DFT results

orthorhombic Zn<sub>3</sub>AgRh<sub>2</sub> (space group Cmmm, no. 65)
functional: r²SCAN
remark: without LO-TO splitting
maximum zone-center phonon frequency (no LO-TO splitting): 228 1/cm

V4MoC4 (space group I4/m)
functional: PET-MAD-S 1.6 (machine-learned potential)
remark: without LO-TO splitting
maximum zone-center phonon frequency (no LO-TO splitting): 694 1/cm

tetragonal ZrCl<sub>4</sub> (space group I-42m, no. 121), external pressure of 8 GPa
functional: LDA
remark: without LO-TO splitting
maximum zone-center phonon frequency (no LO-TO splitting): 454 1/cm

KBaAs (space group F-43m)
functional: GGA-PBEsol
remark: without LO-TO splitting
maximum zone-center phonon frequency (no LO-TO splitting): 131 1/cm

hexagonal BaSi<sub>2</sub> (space group P6/mmm, no. 191), uniaxial strain ε = -0.5% along [11-20]
functional: LDA
remark: without LO-TO splitting
maximum zone-center phonon frequency (no LO-TO splitting): 441 1/cm
experiment: BaSi2 (orthorhombic, Pnma): highest zone-centre phonon 486 cm⁻¹ (film, Raman microscopy)

Mg2Zn4S3Se3 (space group P2/m)
functional: SevenNet-0 (machine-learned potential)
remark: without LO-TO splitting
maximum zone-center phonon frequency (no LO-TO splitting): 279 1/cm

cubic Laves phase Co<sub>2</sub>Ti
functional: PET-MAD-S 1.6 (machine-learned potential)
remark: without LO-TO splitting
maximum zone-center phonon frequency (no LO-TO splitting): 400 1/cm

Cd5ZnSSe5 (space group R3)
functional: GGA-PBEsol
remark: without LO-TO splitting
maximum zone-center phonon frequency (no LO-TO splitting): 271 1/cm

tetragonal Sr<sub>4</sub>AsBiO (space group I4mm, no. 107)
functional: MACE-MPA-0+D3(BJ) (machine-learned potential)
remark: without LO-TO splitting
maximum zone-center phonon frequency (no LO-TO splitting): 297 1/cm

Cu$_{2}$CdGeS$_{4}$ (copper cadmium germanium sulfide) (space group I-4, No. 82), on the lattice of Cu2ZnGeS4
functional: r²SCAN
remark: without LO-TO splitting
maximum zone-center phonon frequency (no LO-TO splitting): 390 1/cm
experiment: unstrained Cu2CdGeS4 (Pmn21): highest zone-centre phonon 388 cm⁻¹ (powder, 295 K, micro-Raman)

Ta2TiIr (space group Fm-3m)
functional: rVV10
remark: without LO-TO splitting
maximum zone-center phonon frequency (no LO-TO splitting): 262 1/cm

B2 AlCo (space group Pm-3m, no. 221), +2.4% [110]/[001] shear strain
functional: PET-MAD-S 1.6 (machine-learned potential)
remark: without LO-TO splitting
maximum zone-center phonon frequency (no LO-TO splitting): 371 1/cm

tetragonal CoRhCaP<sub>2</sub> (space group I-4m2, no. 119), +1.5% [110]/[001] shear strain
functional: r²SCAN
remark: without LO-TO splitting
maximum zone-center phonon frequency (no LO-TO splitting): 360 1/cm

trigonal CaGeSeO<sub>6</sub> (space group P312, no. 149)
functional: SevenNet-0 (machine-learned potential)
remark: without LO-TO splitting
maximum zone-center phonon frequency (no LO-TO splitting): 706 1/cm

CuInSnTe3Se (space group P1)
functional: PET-OMAD-S (machine-learned potential)
remark: without LO-TO splitting
maximum zone-center phonon frequency (no LO-TO splitting): 200 1/cm

trigonal HgHfTe<sub>2</sub> (space group P3m1, no. 156)
functional: PET-OMat-S (machine-learned potential)
remark: without LO-TO splitting
maximum zone-center phonon frequency (no LO-TO splitting): 172 1/cm

tetragonal Ga<sub>2</sub>Ti<sub>6</sub>C (space group P4/mmm, no. 123)
functional: PET-MAD-S 1.6 (machine-learned potential)
remark: without LO-TO splitting
maximum zone-center phonon frequency (no LO-TO splitting): 716 1/cm

rhombohedral AuScO<sub>2</sub> (space group R-3m, no. 166)
functional: LDA
remark: without LO-TO splitting
maximum zone-center phonon frequency (no LO-TO splitting): 686 1/cm

rhombohedral Cd<sub>3</sub>MgS<sub>2</sub>Se<sub>2</sub> (space group R3m, no. 160), biaxially strained by -1% in the (0001) plane
functional: r²SCAN
remark: without LO-TO splitting
maximum zone-center phonon frequency (no LO-TO splitting): 312 1/cm

AlInO2 (space group I4mm)
functional: r²SCAN+D4
remark: without LO-TO splitting
maximum zone-center phonon frequency (no LO-TO splitting): 643 1/cm

LuMgNO (space group P4/mmm), on the lattice of LuFeNO
functional: GGA-PBEsol
remark: without LO-TO splitting
maximum zone-center phonon frequency (no LO-TO splitting): 599 1/cm

orthorhombic GaLiSeS (space group I2<sub>1</sub>2<sub>1</sub>2<sub>1</sub>, no. 24), biaxially strained by +0.75% in the (001) plane
functional: HSEsol
remark: without LO-TO splitting
maximum zone-center phonon frequency (no LO-TO splitting): 366 1/cm

tetragonal Zn<sub>2</sub>Mg<sub>2</sub>La (space group I4/mmm, no. 139)
functional: GGA-PBEsol
remark: without LO-TO splitting
maximum zone-center phonon frequency (no LO-TO splitting): 269 1/cm

orthorhombic Rh<sub>2</sub>Pd (space group Immm, no. 71)
functional: MACE-MPA-0 (machine-learned potential)
remark: without LO-TO splitting
maximum zone-center phonon frequency (no LO-TO splitting): 184 1/cm